{"compound": "La₂Cr₃O₉", "space_group": "C2/m", "method": "r²SCAN", "largest local moment [Bohr magnetons]": 1.64, "μ_0M_s [T]": 0.00, "magnitude of the spin polarisation of the Fermi-level density of states [%]": 0.0}
{"compound": "CH9P2O2N", "space_group": "P1", "method": "r2SCAN+rVV10", "crystal density [g/cm^3]": 1.38, "decomposition energy (negative if stable) [meV/atom]": 167, "cohesive energy [eV per atom]": 3.59}
{"compound": "NbVF6", "space_group": "P1", "method": "r2SCAN+U", "ΔHf [eV per atom]": -3.07}
{"compound": "LuFe2O4", "space_group": "Pm", "method": "r2SCAN+U", "atomic volume [Å^3/atom]": 11.2, "lab value": "LuFe2O4 (R-3m): volume 12.34 Å³/atom (diffraction)"}
{"compound": "Sr₃Re₂O₉", "space_group": "R3̄m", "method": "PBE", "atomic volume [Å^3/atom]": 13.0}
{"compound": "caesium tetrachlorogallate", "space_group": "P4̄2₁c", "method": "PBE", "atomic volume [Å^3/atom]": 38.8, "lab value": "CsGaCl4 (Pnma): volume 32.73 Å³/atom (diffraction)"}
{"compound": "Tl2Bi3O4Br3", "space_group": "P4/mmm", "method": "HSE06", "theoretical Eg^dir [eV]": 2.71}
{"compound": "Re₂Al", "space_group": "I4/mmm", "method": "r²SCAN", "atomic volume [Å^3/atom]": 14.2}
{"compound": "NiAlO₂", "space_group": "R3̄m", "method": "r2SCAN+U", "compression modulus [GPa]": 186}
{"compound": "Cs₂UTiSe₆", "space_group": "P3̄m1", "method": "r²SCAN", "remark": "the magnetic order is undecided", "largest local moment [Bohr magnetons]": 0.18, "μ_0M_s [T]": 0.00, "magnitude of the spin polarisation of the Fermi-level density of states [%]": 65, "energy of the lowest non-ferromagnetic order relative to the ferromagnetic state [meV per magnetic atom]": 1}
{"compound": "lithium perchlorate", "space_group": "I4̄", "method": "HSE06", "theoretical band gap [eV]": 8.30}
{"compound": "AcNpO4", "space_group": "P21/c", "method": "r²SCAN", "shear modulus G [GPa]": 57, "E [GPa]": 147}